Within DFT (PBE), orthorhombic AlMo2Nb (Ama2) (remark: doubtful) is found to have an electronic density of states near the Fermi level (within about 0.4 eV) of 0.638 states/eV per atom.

Within DFT (PBEsol), monoclinic PdTe2 (C2/m) is found to have an electronic density of states near the Fermi level (within about 0.4 eV) of 0.471 states/eV per atom, a ħω_p (directional average) of 5.717 eV and a (ρλ)_avg over directions of 12.76 10⁻¹⁶ Ω m². Measurements on PdTe2 (P-3m1) find a plasma energy of 4.5 eV (roughly, in the basal plane, at a low temperature, from the optical conductivity's spectral weight, on a single crystal).

Substitutional Ga on the Si site (GaSi) in MnP-type NiSi (on 1 of 16 sublattice sites) was studied in r²SCAN+rVV10, where its electronic density of states near the Fermi level (within about 0.4 eV) equals 0.246 states/eV per atom.

A neutral Mo vacancy (next to 6 Te and 2 W) in W2Mo2SeTe7 (Pm) (24-atom cell) was studied in rev-vdW-DF2, where its electronic density of states near the Fermi level (within about 0.4 eV) equals 0.448 states/eV per atom.

tetragonal Al2Mg (I4/mmm) was studied in DFT (PBE), where its electronic density of states near the Fermi level (within about 0.4 eV) equals 0.427 states/eV per atom.

Within r2SCAN meta-GGA, substitutional N on the S site (NS) (next to 2 Mo and 1 Re) in orthorhombic MoReS2Te2 (Imm2) (on 1 of 8 sublattice sites) is found to have an electronic density of states near the Fermi level (within about 0.4 eV) of 0.404 states/eV per atom.

A substitutional Ag atom (AgRh) in face-centered cubic Rh (on 1 of 27 sublattice sites) was studied in DFT (PBE), where its electronic density of states near the Fermi level (within about 0.4 eV) equals 1.412 states/eV per atom.

tetragonal CHf3N2 (I4/mmm) was studied in DFT (PBE), where its electronic density of states near the Fermi level (within about 0.4 eV) equals 0.226 states/eV per atom.

orthorhombic Co3Fe6Ni2Pd (Cmmm) was studied in r2SCAN meta-GGA, where its electronic density of states near the Fermi level (within about 0.4 eV) equals 0.764 states/eV per atom, its degree of spin polarisation around E_F equals -65.94 % and its largest atomic spin magnetic moment equals 2.957 μ_B.

Substitutional P on the Se site (PSe) (6-fold site) in rhombohedral Bi3Se4 (R-3m) (dopant: P, 25%) was studied in PBE+D3(BJ), where its electronic density of states near the Fermi level (within about 0.4 eV) equals 0.036 states/eV per atom.

Within r2SCAN meta-GGA, substitutional Cu on the Ni site (CuNi) in tetragonal B2CNi2Th (I4/mmm) (on 1 of 10 sublattice sites) is found to have an electronic density of states near the Fermi level (within about 0.4 eV) of 0.486 states/eV per atom.

rutile CrO2 was studied in RPBE, where its electronic density of states near the Fermi level (within about 0.4 eV) equals 0.295 states/eV per atom, its degree of spin polarisation around E_F equals 99.92 % and its largest atomic spin magnetic moment equals 2.102 μ_B.

Within DFT (PBE), substitutional Ga on the Pt site (GaPt) in cubic HgPtSn (F-43m) (on 1 of 8 sublattice sites) is found to have an electronic density of states near the Fermi level (within about 0.4 eV) of 0.389 states/eV per atom.

Within PBE+D2, hexagonal FeSe (P63/mmc) is found to have an electronic density of states near the Fermi level (within about 0.4 eV) of 1.128 states/eV per atom, a degree of spin polarisation around E_F of -46.61 % and a largest atomic spin magnetic moment of 2.388 μ_B.

A neutral Si vacancy defect (VSi) (next to 4 C) in trigonal C4GeSi3Sn2 (P3m1) (calculated in a cell of 40 atoms) was studied in r2SCAN meta-GGA, where its electronic density of states near the Fermi level (within about 0.4 eV) equals 0.125 states/eV per atom.

Zr2TiPtSi4 (Pm) was studied in MS2 (remark: doubtful: the average over energy may be far from the value at the Fermi level itself, and can even change the other way), where its electronic density of states near the Fermi level (within about 0.4 eV) equals 0.488 states/eV per atom.

Within DFT (PBEsol), substitutional Se on the S site (SeS) (8-fold site) in tetragonal Cu4KS3 (P4/mmm) (on 1 of 12 sublattice sites) (remark: doubtful) is found to have an electronic density of states near the Fermi level (within about 0.4 eV) of 0.390 states/eV per atom.

In substituting for Sn (next to 3 Ge and 1 Sn) in Sn4SiGe3 (P3m1) (under +3% of biaxial strain in the (0001) plane (on the ordered crystal's own axes), 25% In) was studied in DFT (PBEsol), where its electronic density of states near the Fermi level (within about 0.4 eV) equals 0.302 states/eV per atom.

Within LAK, a neutral Sn-on-Ge antisite in GeSi3C3Sn (P3m1) (32-atom cell) is found to have an electronic density of states near the Fermi level (within about 0.4 eV) of 0.126 states/eV per atom.

Within DFT (PBE), a neutral Y vacancy in Be2YN2Br (P-6m2) (24-atom cell) (remark: doubtful) is found to have an electronic density of states near the Fermi level (within about 0.4 eV) of 0.363 states/eV per atom.

Within RPBE, orthorhombic ordered Hf0.5Zr0.5Si2 (F222) is found to have an electronic density of states near the Fermi level (within about 0.4 eV) of 0.328 states/eV per atom.

Neutral H at an interstitial site (H(i)) in orthorhombic Al9Nb2Ta (Immm) (calculated in a cell of 36 atoms) was studied in TPSS (remark: doubtful: the average over energy may be far from the value at the Fermi level itself, and can even change the other way), where its electronic density of states near the Fermi level (within about 0.4 eV) equals 0.177 states/eV per atom.

Within r²SCAN+rVV10, neutral H at an interstitial site (H(i)) in rhombohedral ordered Hf0.2Ti0.8N (R-3m) (calculated in a cell of 40 atoms) is found to have an electronic density of states near the Fermi level (within about 0.4 eV) of 0.369 states/eV per atom.

Fe4Co (I4/m) was studied in DFT (PBE), where its electronic density of states near the Fermi level (within about 0.4 eV) equals 0.698 states/eV per atom, its degree of spin polarisation around E_F equals -1.70 % and its largest atomic spin magnetic moment equals 2.546 μ_B.